Simulation summary

Compound; Space group; measured; Functional; Remark; Hardness (Vickers, empirical estimate) [GPa]; Isotropic aggregate VP [km/s]; Polycrystalline transverse sound velocity [km/s]; Debye characteristic temperature from elastic data [K]
cubic ordered Sn0.375Si0.625; P-43m; -; GFN1-xTB (tight binding); -; 3.935; 5.170; 2.543; 288.6
cubic ordered Sn0.125Ge0.875; P-43m; -; r²SCAN; -; 7.210; 4.908; 2.987; 339.1
AlSb; F-43m; Knoop hardness = 4 GPa, longitudinal speed of sound = 4.85 km/s (298 K), transverse speed of sound = 2.84 km/s, Debye temperature = 292 K (zincblende, 300 K); PET-OMat-S (machine-learned potential); -; 4.286; 4.618; 2.636; 280.0
cubic ordered Sn0.125Si0.875; P-43m; -; GFN1-xTB (tight binding); -; 5.946; 6.950; 3.717; 434.9
luzonite-type In0.75Ga0.25As; P-43m; -; GGA-PBE; -; 4.120; 4.075; 2.275; 248.0
zinc blende gallium arsenide; -; Knoop hardness = 731 kgf/mm² (298 K), longitudinal speed of sound = 5.15 km/s (acoustic velocity for backward Brillouin scattering), transverse speed of sound = 3.35 km/s (single crystal, 300 K, piezoelectrically active shear mode), Debye temperature = 350 K; MACE-MPA-0+D3(BJ) (machine-learned potential); -; 5.544; 4.833; 2.643; 309.2
zinc blende indium arsenide; -; Vickers hardness = 3.3 GPa (sphalerite), longitudinal speed of sound = 4.28 km/s, transverse speed of sound = 2.35 km/s, Debye temperature = 249 K (sphalerite, 0 K); PET-MAD-S 1.6 (machine-learned potential); -; 3.542; 3.948; 2.057; 224.6
γ-Ge3N4; Fd-3m; Vickers hardness = 28 GPa (γ, spinel); PET-MAD-S 1.6+D3(BJ) (machine-learned potential); -; 26.18; 8.430; 5.107; 785.9
cubic ordered InAs0.25P0.75; P-43m; -; GFN1-xTB (tight binding); -; 3.291; 4.385; 2.123; 237.0
Si3Ge5; P-43m; -; MACE-MPA-0 (machine-learned potential); -; 6.546; 5.642; 3.208; 378.7
cubic ordered GaSb0.25As0.75; P-43m; -; PET-MAD-S 1.6 (machine-learned potential); -; 5.758; 4.539; 2.672; 304.4
zinc blende gallium antimonide; F-43m; Knoop hardness = 450 kgf/mm² (300 K), longitudinal speed of sound = 4.26 km/s (298 K), transverse speed of sound = 2.52 km/s, Debye temperature = 266 K (zincblende, 300 K); PET-MAD-S 1.6 (machine-learned potential); -; 4.307; 3.970; 2.278; 245.4
cubic indium phosphide; F-43m; hardness = 520 kgf/mm² (zincblende), longitudinal speed of sound = 5.13 km/s, transverse speed of sound = 3.1 km/s (zincblende, 300 K), Debye temperature = 321 K (zincblende, 300 K); GFN1-xTB (tight binding); -; 3.931; 4.756; 2.394; 267.6
cubic indium nitride; F-43m; InN (P63mc): Vickers hardness = 11.2 GPa, Debye temperature = 660 K (298 K); PET-OMat-S (machine-learned potential); -; 8.349; 5.398; 2.885; 379.9
diamond-cubic germanium; -; Knoop hardness = 750 kgf/mm² (25 g load, orientation-dependent), longitudinal speed of sound = 5400 m/s, transverse speed of sound = 3.18 km/s (298 K, quasi-isotropic), Debye temperature = 360 K (diamond type); GFN1-xTB (tight binding); -; 5.023; 4.796; 2.593; 297.2
diamond cubic tin; -; "Debye temperature = 210 K (gray); Sn (I41/amd): Knoop hardness = 6.8 kgf/mm² (10 g load, mechanically polished), longitudinal speed of sound = 3320 m/s (298 K, rolled), transverse speed of sound = 1670 m/s, or 1.67 km/s (298 K, rolled)"; GFN1-xTB (tight binding); -; 2.578; 3.772; 1.727; 178.1
zinc blende indium antimonide; F-43m; Knoop hardness = 223 kgf/mm², or 2.19 GPa (zincblende, 300 K), longitudinal speed of sound = 3.7 km/s, transverse speed of sound = 1.91 km/s (293 K), Debye temperature = 200 K (zincblende, from elastic constants); PET-OMAD-S (machine-learned potential); -; 3.538; 3.751; 2.031; 207.1
cubic ordered Sn0.25Si0.75C; P-43m; -; PET-OMat-S (machine-learned potential); -; 22.53; 9.257; 5.812; 837.0
silicon-I; -; Knoop hardness = 1150 kgf/mm² (diamond, 300 K), longitudinal speed of sound = 8.43 km/s (approximate), transverse speed of sound = 5.344 km/s (cubic, 0 K), Debye temperature = 645 K (diamond, 300 K); spline MEAM (force field); -; 6.939; 8.242; 4.442; 543.6
GeC7; P-43m; -; GFN1-xTB (tight binding); -; 42.38; 12.89; 7.846; 1340
In3GaSb4; P-43m; -; GGA-PBE; -; 3.138; 3.504; 1.967; 199.6
AlAs; Pa-3; "AlAs (F-43m): Knoop hardness = 5 GPa, longitudinal speed of sound = 5.7 km/s (approximate, derived from GaAs/AlAs superlattice line frequencies with elastic model, along growth axis, Raman folded acoustic phonons); AlAs (sphalerite, F-43m): Debye temperature = 417 K"; GFN1-xTB (tight binding); -; 5.365; 5.119; 2.854; 352.1
SnGe; F-43m; -; r²SCAN; -; 5.549; 4.343; 2.581; 277.6
cubic Al4PN3; P-43m; -; PBE+D3(BJ); doubtful; 11.62; 9.233; 5.072; 724.4
cubic ordered InSb0.25As0.75; P-43m; -; PBE+D3; doubtful: the k-mesh, or the interpolation on it, may be too coarse; 3.002; 3.719; 1.915; 203.6
SiSn; F-43m; -; PET-OMat-S (machine-learned potential); -; 5.516; 4.817; 2.896; 314.1
zinc blende aluminum nitride; -; "AlN (P63mc): Knoop hardness = 11.8 GPa (ceramic), longitudinal speed of sound = 10400 m/s (single crystal, thickness extensional mode); AlN (wurtzite, P63mc): transverse speed of sound = 6333 m/s, Debye temperature = 1150 K"; MEAM (force field); -; 10.11; 10.01; 4.522; 695.5
zinc blende Si0.5Ge0.5; -; -; PET-OMat-S (machine-learned potential); -; 8.040; 6.136; 3.739; 439.1
cubic ordered Si0.625Ge0.375; P-43m; -; SevenNet-0 (machine-learned potential); -; 5.426; 6.044; 3.224; 385.5